rhombohedral Al3GaO6 (space group No. 146) / GGA-PBE / theoretical minimum direct band gap: 4.681 eV; vs measured: Al3GaO6 (alloy, R-3c): band gap = 7.88 eV (film, XPS energy-loss onset)
tetragonal AgMn2Zn (space group No. 123) / PET-OMat-S (machine-learned potential) (remark: not the ground state) / C44: 64.78 GPa / Poisson's ratio (Hill): 0.294 / longitudinal wave speed cL in a polycrystal: 4.245 km s⁻¹ / aggregate shear-wave velocity VS: 2.294 km s⁻¹ / Debye temperature from elastic wave velocities: 308.2 K
trigonal MoSe4W (space group No. 164) / PBE+D3(BJ) / mean atomic volume: 19.8 Å³/atom
trigonal CGe2Si2Sn (space group No. 156), [0001] axis strained uniaxially by -3% / r²SCAN / average Poisson strain: 0.579 %
graphite (C) (space group No. 194), +1% biaxial strain parallel to (0001), zero out-of-plane strain / r2SCAN+rVV10 (remark: without LO-TO splitting) / maximum zone-center phonon frequency (no LO-TO splitting): 1544 cm-1; vs measured: unstrained C (hexagonal graphite, P63/mmc): highest zone-centre phonon = 1588 cm⁻¹ (298 K, E1u mode, infrared-active, infrared reflectance)
monoclinic InLiO8W2 (space group No. 15) / r²SCAN / theoretical band gap: 3.42 eV
MgPb2S2Se (space group Imm2), +1.5% biaxial strain in the (100) plane / GGA-PBE / CBM effective mass: 0.24 mₑ
B2 RuSi / GGA-PBEsol (remark: without LO-TO splitting) / maximum zone-center phonon frequency (no LO-TO splitting): 238 cm-1
rhombohedral AgIn (space group No. 166) / GGA-PBE / mean atomic volume: 21.5 Å³/atom
tetragonal AsBrNa4 (space group No. 139), -1% (001) biaxial strain / GGA-PBE / theoretical band gap: 0.00 eV
monoclinic HfO8Ti3 (space group No. 8), -3.6% biaxial strain parallel to (001), zero out-of-plane strain / PET-MAD-S 1.6+D3(BJ) (machine-learned potential) / strain-induced change in total energy: 45.73 meV/atom / mean biaxial stress (tension positive): -17.49 GPa
orthorhombic Ge3SiZr4 (space group No. 25) / PET-OMat-S (machine-learned potential) / isotropic shear modulus μ (Hill approximation): 47.71 GPa / VRH Young's modulus: 123.8 GPa / Poisson's ratio (Hill): 0.297 / longitudinal wave speed cL in a polycrystal: 5.280 km s⁻¹ / aggregate shear-wave velocity VS: 2.836 km s⁻¹ / Debye temperature from elastic wave velocities: 339.7 K
rhombohedral B4GaN5 (space group No. 160) / PET-MAD-S 1.6 (machine-learned potential) / isotropic shear modulus μ (Hill approximation): 241.1 GPa / VRH Young's modulus: 573.0 GPa / C11: 635.1 GPa / C12: 129.9 GPa / C13: 94.54 GPa / C33: 868.4 GPa
cubic HfO3Pb, pressurized to 16 GPa / GGA-PBE / mean atomic volume: 13.3 Å³/atom; vs measured: HfO3Pb (Pbam) at ambient pressure: volume = 14.12 Å³/atom (diffraction)
rhombohedral Cd2S4SeZn3 (space group No. 160) / r²SCAN / ε(0): 9.1
In3Ga3Al2Sb8 (space group P3m1) / GGA-PBE / ΔEf: -0.12 eV atom⁻¹
orthorhombic B3CaCrO7 (space group No. 67) / PBE+U / max. atomic spin moment ms: 2.950 μ_B
tetragonal CaCl6Pb2 (space group No. 139) / GGA-PBE / theoretical density: 4.024 g/cm³ / mean nearest-neighbour (NN) spacing: 2.791 Å / cell parameter a: 5.569 Å / c-axis length: 17.76 Å / average distance from the Pb site to its 4 nearest neighbors: 2.904 Å
monoclinic Mo4SSe7 (space group No. 6), +3% (001) biaxial strain / r2SCAN+D3(BJ) / directional harmonic mean hole mass ⟨1/mh*⟩⁻¹: 0.743 mₑ / strain-induced change in total energy: 24.11 meV/atom / mean biaxial stress (tension positive): 6.292 GPa
cubic F6TaZr (space group No. 225) / PBE+U / electronic density of states near the Fermi level (within about 0.2 eV): 0.880 states/eV per atom
monoclinic Br2Mn (space group No. 12) / r2SCAN+rVV10 / max. atomic spin moment ms: 4.495 μ_B; vs measured: Br2Mn (CdI2 type, P-3m1): ordered moment = 5 μB (for Mn)
tetragonal CoCsF4Li (space group No. 123) / LDA+U / total magnetic moment per atom: 0.00 μB per atom
trigonal CSiSn2 (space group No. 156) / LDA (remark: doubtful: it includes the strain energy of another functional's geometry) / ΔEf: 0.52 eV atom⁻¹
tetragonal Ag6InSn (space group No. 123), -1.5% (001) biaxial strain / GGA-PBE (remark: doubtful) / electronic density of states near the Fermi level (within about 0.2 eV): 0.347 states/eV per atom / strain-induced change in total energy: 1.494 meV/atom
trigonal CdTe2Zn (space group No. 156), -1% (0001) biaxial strain / r2SCAN0 / theoretical minimum direct band gap: 2.496 eV
Mn2AsBr (space group P3m1) / HSE (remark: doubtful: differences from other cells or methods may come from unequal k-meshes, smearings or other settings) / max. atomic spin moment ms: 4.155 μ_B
monoclinic Al2N7Sc5 (space group No. 12) / GGA-PBE (remark: doubtful: it includes the strain energy of another functional's geometry) / ΔEf: -1.84 eV atom⁻¹
cubic BaTiO3 (space group Pm-3m), +1% uniaxial strain along [110], other dimensions held / LDA / theoretical minimum direct band gap: 1.787 eV; vs measured: unstrained BaTiO3 (Pm-3m): band gap = 3.41 eV (thermal gap from high-temperature equilibrium conductivity (above 600 C), conductivity minimum vs PO2)
NaLiO8Cl2 (space group Amm2), -1.2% biaxial strain in the (100) plane / GGA-PBE / mean atomic volume: 13.5 Å³/atom
full-Heusler AlFe2Ta (space group No. 225) / r²SCAN / Poisson's ratio (Hill): 0.225 / longitudinal wave speed cL in a polycrystal: 6.576 km s⁻¹ / aggregate shear-wave velocity VS: 3.916 km s⁻¹ / Debye temperature from elastic wave velocities: 554.3 K
dhcp Mg (space group No. 194), P63/mmc before relaxation / revPBE (remark: doubtful) / electronic density of states near the Fermi level (within about 0.2 eV): 0.460 states/eV per atom / mean carrier speed at the Fermi energy: 8.730 10⁵ m/s
hexagonal HfN6Zr5 (space group No. 187) / GGA-PBE (remark: doubtful: it includes the strain energy of another functional's geometry) / ΔEf: -1.71 eV atom⁻¹